Simulation summary

Formula & Space group & System & experimental value & Method & Remark & E_vac − E_CBM [eV] \\
\hline
(101̄0) cinnabar CdTe surface & P3₁21, no. 152 & 17.0 Å thick & CdTe (F-43m): electron affinity = 4.28 eV & PBE+D3 & - & 3.9 \\
(112̄0) ilmenite-type MgO₃Si surface & - & 9.4 Å thick & - & DFT (LDA) & - & 3.3 \\
(112̄0) ordered Sn₀.₅Ge₀.₅Se₀.₅Te₀.₅ surface & R3m, no. 160 & 8.5 Å thick & - & DFT-PBE & - & 4.0 \\
(112̄0) ordered Mg₀.₂₅Cd₀.₂₅Zn₀.₅S surface & P3m1, no. 156 & 9.8 Å thick & - & HSE06@PBE & - & 3.4 \\
ordered InSe₀.₅S₀.₅ & R3m, no. 160 & freestanding sheet, 2 monolayers & - & DFT-PBE & doubtful & 4.9 \\
(101̄0) 2H-CSi surface & - & 13.3 Å slab, dangling bonds saturated with H & - & DFT-PBEsol & - & 2.5 \\
(112̄0) C₂SiTi surface & R3m, no. 160 & 9.5 Å thick & - & MS2 & - & 3.3 \\
CsO & Immm & (010) surface, 6.4 Å film & - & DFT-r2SCAN & - & 0.7 \\
(110) zinc-blende GaP surface & - & 3.9 Å thick & electron affinity = 3.45 eV (single crystal, (110) face, cleaved surface, approximate preliminary value, photoemission) & HSE06@PBE & - & 3.4 \\
(110) R-Nb₂O₅ surface & C2/m, no. 12 & 7.3 Å thick & Nb2O5 (phase not stated): electron affinity = 4.33 eV & DFT-r2SCAN & - & 4.0 \\
alpha-V2O5 & Pmmn & (010) surface, 11.6 Å film & V2O5 (Pmmn): electron affinity = 6.46 eV & PW91 & - & 5.2 \\
ordered SnS₀.₅Se₁.₅ & Pm, no. 6 & freestanding sheet, layer number N = 1 & - & HSE06@PBE & doubtful & 5.0 \\
(112̄0) ordered Ga₀.₅Al₀.₅N surface & P3m1, no. 156 & 4.7 Å thick & - & HSE06@PBE & - & 3.4 \\
sylvite (ClK) & - & (110) facet, 6.6 Å thick & ClK (Fm-3m): electron affinity = 0.6 eV (published photoelectric threshold minus luminescence-excitation gap) & DFT (LDA) & - & 1.2 \\
(110) chalcopyrite AgGaSe₂ surface & I4̄2d, no. 122 & 8.4 Å thick & - & TPSS & - & 4.1 \\
(010) GaInS₃ surface & Cm, no. 8 & 3.8 Å thick & - & PBE+D3(BJ) & - & 3.6 \\
Cd2SSe & P3m1 & (11-20) surface, 4.3 Å film & - & HSE06@PBE & - & 3.6 \\
BrPTi & P3m1, no. 156 & freestanding sheet, 2 monolayers & - & r²SCAN+D3(BJ) & doubtful & 4.1 \\
rock-salt LiCl & Fm-3m & (110) surface, 14.3 Å film & - & DFT-PBEsol & - & 1.5 \\
Sb₂Te₃ & Pnma, no. 62 & freestanding sheet, 2 monolayers & - & PBE+D3(BJ) & - & 4.1 \\
(112̄0) AsBeNa surface & P6₃/mmc, no. 194 & 9.6 Å thick & - & DFT-PBEsol & - & 3.2 \\
beta-Ag2Te & P21/c & (010) surface, 6.8 Å film & - & r²SCAN+D4 & - & 4.0 \\
KAlF4 & I-4m2 & (100) surface, 18.3 Å film & - & r²SCAN+rVV10 & - & 2.1 \\
CsSi & Cmcm & (001) surface, 7.8 Å film & - & SCAN & - & 1.9 \\
Hf₄SSe₁₁Zr₂ & - & freestanding sheet & - & DFT-r2SCAN & - & 5.1 \\
(112̄0) BrF₆K surface & R3̄, no. 148 & 11.3 Å thick & - & HSE06@PBE & - & 4.4 \\
In5As2Sb3 & R3m & (11-20) surface, 9.0 Å film & - & DFT-HSE06 & - & 3.7 \\
ordered BiSbS₁.₅Te₁.₅ & Cm, no. 8 & freestanding sheet, layer number N = 1 & - & DFT (LDA) & doubtful & 5.2 \\
r-BN & - & freestanding sheet, 3 monolayers & BN (cubic, F-43m): electron affinity = -0.3 eV & MS2 & doubtful & 1.0 \\
(100) alpha-PbO2-type GeO₂ surface & - & 6.6 Å thick & - & PBE+D3 & - & 6.5 \\
(112̄0) BiP surface & R3m, no. 160 & 6.1 Å thick & - & PBE+D3(BJ) & - & 4.0 \\
BaZnF4 & Cmc21 & (010) surface, 14.6 Å film & - & DFT-r2SCAN & - & 2.1 \\